* SrPdNi (Imma): SevenNet-0 (machine-learned potential) bulk modulus 68 GPa
* AgCdCuGeSe4 (I-4): PET-OMAD-S+D3(BJ) (machine-learned potential) bulk modulus 65 GPa
* AuK3S2 (R-3c): PBEsol bulk modulus 22 GPa
* Cd4SeTe4Zn (Imm2): PBEsol bulk modulus 45 GPa
* BiGaO3 (Pmc21): PBEsol bulk modulus 101 GPa
* Ag3AuS2 (R32): PBEsol bulk modulus 56 GPa
* GaLiPdTi (F-43m): SOGGA bulk modulus 133 GPa
* CuRh (Pm-3m): HSE12 bulk modulus 195 GPa
* Rh2TaTi5 (P-4m2): MACE-MPA-0 (machine-learned potential) bulk modulus 147 GPa
* Ag3Cu (Pm-3m): EAM (force field) bulk modulus 119 GPa
* MgSiZn (F-43m): PET-OMAD-S (machine-learned potential) bulk modulus 74 GPa
* ClCsK2O (P4/mbm): PBEsol bulk modulus 20 GPa
* AlB2-type MgB2 (P6/mmm): PBEsol bulk modulus 153 GPa; vs experimental value: bulk modulus = 155 GPa (hexagonal MgB2 (AlB2 type), powder, 300 K, synchrotron x-ray diffraction in diamond anvil cell)
* Fe2MnPb3 (Cmmm): PBEsol bulk modulus 81 GPa
* AlGaPSb (P3m1): PBEsol bulk modulus 66 GPa
* GeMo2O8Sn (Imm2): PBEsol (remark: not the ground state) bulk modulus 222 GPa
* AgBiRb2 (Cmcm): PET-OMat-S (machine-learned potential) bulk modulus 12 GPa
* CaHgNi4 (F-43m): PET-OMat-S (machine-learned potential) bulk modulus 114 GPa
* CdMg2Se4Zn (P-4m2): PET-OMat-S+D3(BJ) (machine-learned potential) bulk modulus 52 GPa
* CaLa2SnN (P4/mmm): HSE06 bulk modulus 71 GPa
* aluminum orthoniobate (AlNbO4) (Cmmm): PBEsol bulk modulus 220 GPa
* Br4Cl4CsFr3 (Amm2): PET-MAD-S 1.6 (machine-learned potential) bulk modulus 15 GPa
* ZnCdSn2O6 (R3): MACE-MPA-0 (machine-learned potential) bulk modulus 161 GPa
* Sc6Sn2C (Fm-3m): r2SCAN bulk modulus 81 GPa
* Al3CoGe2Sc3 (P-62m): MACE-MPA-0 (machine-learned potential) bulk modulus 110 GPa
* SbTeZn (Pmn21): PET-OMat-S (machine-learned potential) bulk modulus 41 GPa
* In2Ni (Fm-3m): r2SCAN bulk modulus 92 GPa
* As2Cu2GeSiZr2 (P-4m2): PBEsol bulk modulus 136 GPa
* AuPt7 (Fm-3m): PET-OMat-S (machine-learned potential) bulk modulus 234 GPa
* Br6LuSb (C2): rVV10 bulk modulus 14 GPa
* Sn2Ge7Si (Cm): MACE-MPA-0 (machine-learned potential) bulk modulus 63 GPa
* Ti4CN3 (Cmmm): r2SCAN bulk modulus 287 GPa